DFT results

r2SCAN+D3(BJ) gives C$_7$H$_5$NS$_5$ [P$\bar{1}$] (remark: doubtful: the cells may differ in a second way, such as a distortion that only some of them made, so their differences needn't come from the stated change) an average electron effective mass of 1.55 m₀.
BEEF-vdW gives Hf$_3$PtSe$_8$ [P1] (P1 order) (remark: doubtful: the gap is so narrow that the bands may be inverted) an average electron effective mass of 0.65 m₀.
PBEsol predicts that SrGaSiH [P3m1] (-1.2% biaxial strain in the (10-10) plane) (remark: doubtful: the gap is so narrow that the bands may be inverted) has an average electron effective mass of 0.30 m₀.
TASK predicts that C$_9$H$_6$CrO$_3$ [P2$_1$/m] (at 3 GPa) has an average electron effective mass of 2.54 m₀.
TM predicts that MgSbSe3 [R-3] (remark: doubtful) has an average electron effective mass of 0.51 m₀.
HSE06+D3 predicts that MoH$_3$F$_3$ [R3m] (at 4 GPa) has an average electron effective mass of 2.52 m₀.
PBEsol predicts that Cu3NO3Se [R3c] has an average electron effective mass of 0.90 m₀.
r2SCAN+rVV10+SOC gives C6F4I2 [P21/c] (-1% biaxial strain in the (001) plane) an average electron effective mass of 0.75 m₀.
PBEsol predicts that CdBH$_5$ [C2/c] (-0.5% biaxial strain in the (001) plane) has an average electron effective mass of 0.54 m₀.
r2SCAN gives Mg$_5$HgSSe$_5$ [R3] an average electron effective mass of 0.22 m₀.
HSEsol predicts that C2H4N4 [P21/c] (at 1 GPa) has an average electron effective mass of 1.22 m₀.
HSE06+D3 gives W$_3$S$_2$Se$_2$Te$_2$ [P3m1] (at 1.5 GPa) an average electron effective mass of 0.52 m₀.
r2SCAN gives tetragonal SrHfO$_3$ [I4/mcm] (+1.5% uniaxial strain along [110]) an average electron effective mass of 0.61 m₀.
When Sb2Se3 (Pnma) is measured, the electron mass is 2.2 m_e. rev-vdW-DF2 gives orthorhombic Sb$_2$Se$_3$ [Pnma] an average electron effective mass of 0.42 m₀.
r2SCAN+D4 predicts that C$_{10}$H$_4$P$_2$S$_2$ [P2$_1$/c] has an average electron effective mass of 1.18 m₀.
r2SCAN-L gives Li$_7$TaO$_6$ [R3] (+1% biaxial strain in the (10-10) plane) (remark: doubtful) an average electron effective mass of 2.71 m₀.
HLE16 predicts that RbKSrCr$_2$O$_8$ [R3m] (+3% biaxial strain in the (0001) plane) (remark: doubtful) has an average electron effective mass of 5.42 m₀.
PBEsol gives LaNa$_2$BiS$_4$ [P$\bar{1}$] (-3% uniaxial strain along [001]) an average electron effective mass of 0.89 m₀.
Experiment gives InP (P63mc) an electron mass of 0.078 m_e (nanostructure, along c, magneto-photoluminescence up to 29 T). PBEsol gives WZ InP (+0.75% shear strain between [0001] and [1-100]) an average electron effective mass of 0.05 m₀.
r2SCAN gives SrHOCl [P6$_3$mc] (+2.25% biaxial strain in the (11-20) plane, other dimensions held) an average electron effective mass of 0.42 m₀.
r2SCAN gives LiSb3O8 [C2/m] an average electron effective mass of 0.37 m₀.
PBEsol gives GaSe$_2$ [P1] (+2.4% uniaxial strain along [100], other dimensions held) an average electron effective mass of 0.16 m₀.
PBEsol gives ordered PbS$_{0.25}$Se$_{0.5}$Te$_{0.25}$ [C2/m] (+1.5% biaxial strain in the (001) plane, other dimensions held) (remark: doubtful) an average electron effective mass of 0.12 m₀.
TASK gives Rb3TaSeTe3 [R3m] an average electron effective mass of 1.27 m₀.